DFT results

Task: estimate the HSEsol result for orthorhombic TlTiO(PO4) (thallium titanyl phosphate) (Pna21, no. 33).
Answer: ε_inf 3.96

Task: estimate the LAK result for triclinic LiSrAl3N4 (strontium lithium nitridoaluminate) (P-1, no. 2).
Answer: average volume per atom 11.6 Å³ per atom

Task: estimate the BEEF-vdW result for orthorhombic Ag2PdO2 (Immm, no. 71).
Answer: unit cell dimension a 3.078 Å, cell length b 4.639 Å and c 10.275 Å
When it is measured, a = 3.008, b = 4.555, c = 9.898 Å (diffraction, on the paper's own axes).

Task: estimate the vdW-DF3-opt2 result for C15 HfV2.
Answer: compression modulus 153 GPa
As measured, it has a bulk modulus of 117 GPa (sound velocity).

Task: estimate the r²SCAN+D4 result for cubic YbCd6 (I23, no. 197).
Answer: average volume per atom 22.2 Å³ per atom
As measured, YbCd6 (I23) has a volume of 22.76 Å³/atom (diffraction).

Task: estimate the DFT-PBEsol result for tetragonal thallium monoselenide (I4/mcm, no. 140).
Answer: unit cell dimension a 7.947 Å and c 6.968 Å
Measurements on TlSe (I4/mcm) find a = 8.02, c = 7 Å (tetragonal, single crystal, X-ray diffraction).

Task: estimate the PBE0 result for α-manganese(II,III) oxide.
Answer: compression modulus 141 GPa
As measured, it has a bulk modulus of 137 GPa (hausmannite, powder, isothermal, K' assumed 4, diamond anvil cell XRD).

Task: estimate the rVV10 result for rutile titanium dioxide.
Answer: formation energy per atom -3.24 eV per atom
In the lab, it shows a formation enthalpy of -944 kJ/mol (rutile, 298 K).

Task: estimate the DFT-HSE06 result for β-Ga2Se3 (Cc).
Answer: calculated energy band gap 2.11 eV
In experiments on it, the band gap is 1.98 eV (β, 300 K, indirect, optical absorption).

Task: estimate the DFT-HSE06 result for rock-salt YbSe (Fm-3m).
Answer: formation energy per atom -2.16 eV per atom
When it is measured, the formation enthalpy is -443.9 kJ/mol (298 K, mean of second and third law, EuSe thermal functions used, Knudsen weight loss).

Q: What does vdW-DF3-opt2 give for orthorhombic Ba2SmInSe5 (Cmc21, no. 36)?
A: The average volume per atom is 29.8 Å³ per atom.
In experiments on Ba2SmInSe5 (Cmc21), the volume is 29.67 Å³/atom (153 K, diffraction).

Task: estimate the r²SCAN+D4 result for Heusler Rh2MnSn.
Answer: average volume per atom 15.1 Å³ per atom
Experiment gives Rh2MnSn (Fm-3m) a volume of 15.20 Å³/atom (diffraction).

Task: estimate the vdW-DF3-opt2 result for O3-LiVO2.
Answer: unit cell dimension a 2.831 Å and c 14.748 Å
Experimentally, LiVO2 (R-3m) has a = 2.83, c = 14.87 Å (298 K).

Q: What does PET-OMAD, harmonic, on a structure that the potential relaxed and DFT didn't give for layered lithium cobalt oxide (remark: without LO-TO splitting)?
A: The highest optical phonon frequency at Γ is 594 cm^-1.
Experimentally, it has a highest zone-centre phonon of 594 cm⁻¹ (powder, Raman mapping).

Task: estimate the B3LYP result for empressite (AgTe) (remark: it relaxed far from the starting structure).
Answer: formation energy per atom -0.14 eV per atom

Task: estimate the BLYP result for kagome-staircase nickel orthovanadate.
Answer: elastic stiffness constant C33 203 GPa, elastic stiffness constant C44 59.4 GPa and elastic stiffness constant C66 53.4 GPa

Task: estimate the HSEsol result for hexagonal TiMn2 (P63/mmc, no. 194) (remark: in its own antiferromagnetic order).
Answer: magnetic moment per atom 0.00 μB/atom

Task: estimate the PET-OMATPES (a learned potential that was trained on r²SCAN), at its own relaxed structure and not DFT's result for tetragonal Hf3Ge2 (P4/mbm, no. 127).
Answer: formation energy per atom -0.77 eV per atom

Q: What does SCAN give for beta-germanium nitride (P63/m, no. 176)?
A: The unit cell dimension a is 8.052 Å and the c is 3.084 Å.
Experimentally, Ge3N4 (P63/m) has a = 8.038, c = 3.074 Å (β).

Q: What does r²SCAN+rVV10 give for tetragonal TiAu2 (I4/mmm, no. 139)?
A: The unit cell dimension a is 3.418 Å and the c is 8.551 Å.
Measurements on TiAu2 (I4/mmm) find a = 3.419, c = 8.514 Å (C11b).

Q: What does DFT-r2SCAN give for chrysoberyl (beryllium aluminate) (remark: of the electrons alone, at long wavelengths)?
A: The n is 1.73 and the double refraction is 0.00712.
In experiments on it, the refractive index is 1.745 (chrysoberyl, at 589 nm) and the size of the birefringence is 0.009 (chrysoberyl, single crystal, at 589 nm).

Q: What does rev-vdW-DF2 give for tetragonal Zr2Co (I4/mcm, no. 140)?
A: The spin magnetic moment μ_S on the zirconium atom is 0.00 Bohr magnetons and the spin magnetic moment μ_S on the cobalt atom is 0.00 Bohr magnetons.

Q: What does B3LYP give for L12 ScPt3 (Pm-3m)?
A: The unit cell dimension a is 4.035 Å.
In the lab, ScPt3 (Pm-3m) shows a = 3.958 Å (ordered Cu3Au type).

Q: What does DFT-r2SCAN give for Ca4PrO(BO3)3 (Cm) (on the r2SCAN+rVV10 structure) (remark: of the electrons alone, at long wavelengths)?
A: The n is 1.75 and the double refraction is 0.0328.